Sr6WO6F6 (R-3) by r2SCAN+rVV10 → volume per atom 15.8 Å³ per atom
Sc6Nb3C8 (P1) by DFT-r2SCAN → volume per atom 12.9 Å³ per atom
Ca2YAgAsBr5 (P-3m1) by r2SCAN+rVV10 → volume per atom 29.5 Å³ per atom
BeB12H12 (C2/m) by HSEsol → volume per atom 10.1 Å³ per atom
Li2LuYO4 (I-4m2) by PBE0 → volume per atom 12.4 Å³ per atom
AlF4 (I4_1/amd) by DFT-r2SCAN → volume per atom 11.3 Å³ per atom
Co3Ga2Ge2 (R-3m) by DFT-r2SCAN → volume per atom 12.8 Å³ per atom
GeTa4O12 (I-4) by DFT-r2SCAN → volume per atom 13.0 Å³ per atom
Mg2Al2Se5 (P-3m1) by r2SCAN+rVV10 → volume per atom 23.1 Å³ per atom
Ta7Nb2InS2 (P4/mmm) by DFT-r2SCAN → volume per atom 18.8 Å³ per atom
Lu2VSi3 (P6_3/mmc) by DFT-r2SCAN → volume per atom 17.0 Å³ per atom
Ba24ThZr2RuO32 (P4/mmm) by DFT-r2SCAN → volume per atom 21.2 Å³ per atom
ZnZr4Sn3Te4 (P-42m) by DFT-r2SCAN → volume per atom 23.7 Å³ per atom
Er3O4I (P4/mmm) by DFT-r2SCAN → volume per atom 17.3 Å³ per atom
ε-MoO3 by optB86b-vdW → volume per atom 12.8 Å³ per atom; vs experimental value: MoO3 (Pnma): volume = 12.69 Å³/atom (diffraction)
Ba3Mg2Sn3 (Cmcm) by DFT-r2SCAN → volume per atom 35.0 Å³ per atom
SrPt2Si (P6_3/mmc) by DFT-r2SCAN → volume per atom 21.2 Å³ per atom
Cs7Pt4AuBr8Cl16 (Cmm2) by HSEsol → volume per atom 31.7 Å³ per atom
YAsTe (Pnma) by r2SCAN+rVV10 → volume per atom 25.1 Å³ per atom
CsIr2Al9 (P6/mmm) by DFT-r2SCAN → volume per atom 19.8 Å³ per atom
CdGa2O4 (R-3m) by DFT-r2SCAN → volume per atom 11.9 Å³ per atom
La7Gd9Si8O40 (P1) by DFT-r2SCAN → volume per atom 13.7 Å³ per atom
Cu2AuO4 (C2/c) by r2SCAN+U+rVV10 → volume per atom 10.9 Å³ per atom
Ni9Si2As (P-3m1) by DFT-r2SCAN → volume per atom 10.7 Å³ per atom
Li2Ca9PbNi4Si8O32 (P1) by DFT-r2SCAN → volume per atom 12.4 Å³ per atom
CoAl3Si2O10 (Pca21) by DFT-r2SCAN → volume per atom 10.3 Å³ per atom
Re27N8 (P-6m2), no spin by DFT-r2SCAN → volume per atom 12.5 Å³ per atom
Sr24As28Te27 (Pm) by r2SCAN+rVV10 → volume per atom 32.3 Å³ per atom
Hf2TaMoC4 (R-3m) by DFT-r2SCAN → volume per atom 11.5 Å³ per atom
Ca5La2O8 (Immm) by DFT-r2SCAN → volume per atom 15.9 Å³ per atom
Hf2Ti2N3 (R-3m) by DFT-r2SCAN → volume per atom 12.0 Å³ per atom
PbGd4Se3 (R-3m) by r2SCAN+rVV10 → volume per atom 26.1 Å³ per atom